BaPb₂S₃ (P-3m1)
functional: HLE17
mean electron effective mass: 0.35 m_e

Cd₂OS (P3m1), at p = 1 GPa
functional: r2SCANh
calculated smallest direct gap: 0.515 eV

WV₃N₄ (Pmm2)
functional: r2SCAN meta-GGA
phonon-limited resistivity at 300 K: 11 μΩ cm

TaIrPtZn (I-4m2)
functional: BEEF-vdW
lowest optical phonon at the zone centre (negative if imaginary): 112.0 cm⁻¹

hexagonal trinickel nitride, -1.2% equibiaxial strain in (10-10)
functional: BLYP
density of states within about 0.2 eV of the Fermi level: 0.575 states/eV per atom

Ta₃W₂Ru (P4/mmm)
functional: HSEsol
bulk modulus: 283 GPa

Ta₂AlC (R3m)
functional: PET-OMat-S (machine-learned potential)
shear modulus (Hill average): 111.4 GPa
Young's modulus (Hill average): 279.2 GPa
elastic constant C11: 332.8 GPa
elastic constant C12: 106.9 GPa
elastic constant C13: 128.8 GPa
elastic constant C33: 300.5 GPa
lab value: Ta2AlC (P63/mmc): shear modulus 121 GPa (polycrystal, experiment), Young's modulus 292 GPa (polycrystal, experiment)

ZrTiNbGa (Cmm2)
functional: HSE06 hybrid DFT
density of states within about 0.4 eV of the Fermi level: 0.843 states/eV per atom

RaNiBr₆ (R-3m)
functional: PET-MAD-S 1.6 (machine-learned potential)
elastic constant C44: 11.82 GPa
Poisson's ratio (Hill average): 0.283
longitudinal speed of sound in a polycrystal: 2.650 km/s
transverse speed of sound in a polycrystal: 1.458 km/s
elastic Debye temperature: 154.6 K

Pt5In (P-62m), +1.6% biaxial strain in the (0001) plane
functional: mBEEF
density of states within about 0.2 eV of the Fermi level: 1.040 states/eV per atom
energy relative to the unstrained cell: 5.728 meV/atom
mean in-plane stress, positive in tension: 3.653 GPa

ScAgSnS₃ (Cmc2₁)
functional: HSE06 hybrid DFT
volume: 23 Å³/atom

ZrPdSn (P6₃mc)
functional: r2SCAN meta-GGA
formation energy: -0.8 eV/atom

Ca2CuO3 (Immm)
functional: r2SCAN meta-GGA
lattice constant a: 3.248 Å
lattice constant b: 3.785 Å
lattice constant c: 12.10 Å
density: 4.281 g/cm³
mean distance to the nearest neighbour: 2.046 Å
mean distance from Cu to its 4 nearest neighbours: 1.915 Å
lab value: a = 3.259, b = 3.779, c = 12.239 Å (diffraction, on the paper's own axes), density 4.21 g/cm³ (single crystal, X-ray density)

Li₂Ni₄AsP₃ (Amm2)
functional: r2SCAN meta-GGA
calculated band gap: 0.0 eV

IrSi₂ (Pnnm)
functional: GGA-PBEsol
elastic Debye temperature: 415.8 K

WB₂ (tungsten diboride) (R-3m)
functional: PET-OMat-S (machine-learned potential)
volume: 9 Å³/atom
lab value: WB2 (P6/mmm): volume 8.03 Å³/atom (diffraction)

CaCu₂SiTe₄ (I-42m)
functional: PBEsol+U+D4
volume: 28 Å³/atom

CoNiSi₂ (P4mm)
functional: rMS-RPBEl
remark: doubtful: it includes the strain energy of another functional's geometry
formation energy: -0.4 eV/atom

Y₄Hf₃ZrAs₄ (C2/m)
functional: PET-OMat-S (machine-learned potential)
formation energy: -1.0 eV/atom

InB4P5 (Imm2)
functional: DFT-LDA
formation energy: -0.2 eV/atom

MgZn₄SeTe₄ (Imm2), cell parameters taken from CdZn₄SeTe₄
functional: HSE06 hybrid DFT
calculated smallest direct gap: 2.237 eV

Zr4V4Sn3Ge (I4mm)
functional: GGA-PBEsol
formation energy: -0.4 eV/atom

Ba₄N₂HCl (R-3m)
functional: vdW-DF3-opt2
mean electron effective mass: 0.71 m_e

GePtO4 (P2/m)
functional: HSE06 hybrid DFT
calculated smallest direct gap: 1.694 eV